Simulation summary

SnSi3O8 (Fmm2), at 2 GPa
functional: DFT-PBE
volume: 20.1 Å³ per atom

beta-Si<sub>3</sub>N<sub>4</sub>, relaxed from P63/m
functional: DFT-PBE
volume: 10.6 Å³ per atom
measured: volume 10.40 Å³/atom (295 K, diffraction)

CaH<sub>2</sub>GeO<sub>4</sub> (I-42d)
functional: DFT-PBEsol
volume: 10.2 Å³ per atom

alpha-Ti
functional: DFT-PBEsol
volume: 16.7 Å³ per atom
measured: volume 17.66 Å³/atom (diffraction)